K2SbF5 (P21/c): theory against experiment

Volume: calculated: DFT-r2SCAN 17.25 Å³/atom | expt.: 17.11 Å³/atom (diffraction); 17.16 Å³/atom (diffraction)